According to DFT-PBEsol, Al3NAs2 [I-4m2] (at a pressure of 4 GPa) has a volume per atom of 17.0 A^3/atom.
According to DFT-PBEsol, InGaSb2 [P3m1] has a Voigt–Reuss–Hill shear modulus of 24.15 GPa, an aggregate Young's modulus Y (VRH) of 61.66 GPa, a C11 of 79.72 GPa, a C12 of 31.64 GPa, a C13 of 23.32 GPa and a C33 of 98.40 GPa.
At the hybrid DFT (HSE06) level, Ge5C3 [Cm] (remark: without LO-TO splitting) shows an ω_max(Γ) of 949 cm-1.
At the hybrid DFT (HSE06) level, BaSrAuAg [F-43m] shows a volume per atom of 31.6 A^3/atom.
According to r2SCAN+SOC, V2PdAsS4 [P-3m1] has a volume per atom of 16.7 A^3/atom.
According to PET-MAD-S 1.6 (machine-learned potential), BaAuIn3 [I4mm] (under biaxial strain of +2% in the (110) plane) has a strain energy of 5.509 meV per atom and an average in-plane stress (σxx + σyy)/2 (tensile > 0) of 1.564 GPa.
At the DFT-PBEsol level, PbTe2 [Pa-3] shows a volume per atom of 36.9 A^3/atom.
At the OFR2 level, SrPbFeNbO6 [F-43m] (remark: not the ground state) shows a formation energy per atom of -2.23 eV/atom.
At the hybrid DFT (HSE06) level, LuIrSi3 [I4mm] shows a volume per atom of 16.6 A^3/atom.
When FeTi (CsCl type, Pm-3m) is measured, the band gap is 0 eV (a metal, no gap). At the WC level, FeTi [R-3m] shows a calculated band gap Eg of 0.00 eV.
According to DFT-PBEsol, Mg3ZnO4 [Pm-3m] (under biaxial strain of -1% in the (001) plane) has a strain energy of 2.077 meV per atom and an average in-plane stress (σxx + σyy)/2 (tensile > 0) of -3.361 GPa.
According to hybrid DFT (HSE06), Y3Co2Ni [P4/mmm] has an average DOS within approximately ±0.4 eV of the Fermi level of 0.443 states/eV per atom, a spin polarization P close to the Fermi level of 19.44 % and a largest on-site spin moment of 1.567 μB.
At the DFT-PBEsol level, Mg3Zr2TiN6 [C2/m] shows a lowest ω_opt(Γ) (< 0 if imaginary) of 87.02 cm-1.
At the hybrid DFT (HSE06) level, CsNbCl6 [R-3m] shows a formation energy per atom of -1.60 eV/atom.
According to DFT-PBEsol, Cd2AgZn [Pm] (remark: without LO-TO splitting) has an ω_max(Γ) of 178 cm-1.
According to DFT (r2SCAN), hexagonal ZnTe [P6_3mc] ([11-20], [0001] shear strain component = +2.4%) has a ⟨dNN⟩ of 2.640 Å, a shortest center-to-vertex distance in the Zn coordination polyhedron of 2.640 Å and a maximum first-shell bond length around zinc of 2.653 Å.
According to SG4, Cd3Zn2SeTe4 [I-4m2] has a K0 of 46 GPa.
At the BLYP level, CaYPt4In2 [P-6m2] shows an average DOS within approximately ±0.2 eV of the Fermi level of 0.391 states/eV per atom.
According to HSE06+BSE, RbK2LaBr6 [R3] (under biaxial strain of +0.5% in the (0001) plane) (remark: doubtful) has a binding energy Eb of the lowest-energy direct exciton of 2.021 eV, a lowest bright exciton energy of 3.780 eV and a BSE refractive index at 589 nm of 1.800.
At the DFT-PBEsol level, CdHg2ZnS4 [Amm2] shows a ΘD (elastic) of 206.0 K.
According to DFT (r2SCAN), LiMg2GaS4 [I-42m] has a volume per atom of 21.5 A^3/atom.
At the DFT-PBEsol level, Sc2Ru2Al [Immm] (+1.6% biaxial strain in the (001) plane, other dimensions held) shows an average DOS within approximately ±0.2 eV of the Fermi level of 0.672 states/eV per atom, a strain energy of 9.314 meV per atom and an average in-plane stress (σxx + σyy)/2 (tensile > 0) of 5.282 GPa.
According to PET-OMAD-S (machine-learned potential), MoN2 [Fd-3m] has a volume per atom of 25.5 A^3/atom.
At the DFT-PBEsol level, Ni3S [Cmcm] (under biaxial strain of +3% in the (001) plane) shows an average DOS within approximately ±0.2 eV of the Fermi level of 1.148 states/eV per atom, a strain energy of 13.23 meV per atom and an average in-plane stress (σxx + σyy)/2 (tensile > 0) of 6.097 GPa.
At the hybrid DFT (HSE06) level, B5P3AsSb [R3m] shows a calculated band gap Eg of 0.74 eV.
At the DFT (LDA) level, Ga4N2PAs [R3m] shows an average DOS within approximately ±0.2 eV of the Fermi level of 0.088 states/eV per atom.
As measured, ZnS (P63mc) has a volume of 19.71 Å³/atom (8-layer polytype, diffraction). According to MACE-MPA-0 (machine-learned potential), 8H-ZnS [P63mc] has a volume per atom of 20.2 A^3/atom.
According to hybrid DFT (HSE06), Li2CdSnBr6 [R3] (under biaxial strain of +0.75% in the (10-10) plane) has a calculated band gap Eg of 3.27 eV.
At the DFT (r2SCAN) level, Fr5CuO2S [P4/mmm] shows a formation energy per atom of -1.07 eV/atom.
At the DFT (r2SCAN) level, SnPtS2Se2 [Imm2] shows a lowest ω_opt(Γ) (< 0 if imaginary) of 66.36 cm-1, an average lattice thermal conductivity at 300 K of 11.69 W/mK and a Tr(κL)/3 at 300 K with zero isotopic mass variance of 11.98 W/mK.
Experiment gives RbBr3 (Pnma) a formation enthalpy of -100 kcal/mol (298 K). According to DFT (r2SCAN), RbBr3 [P-1] has a formation energy per atom of -1.17 eV/atom.
At the HSE06+D3(BJ) level, AuAlS2 [R-3m] shows a calculated band gap Eg of 2.43 eV.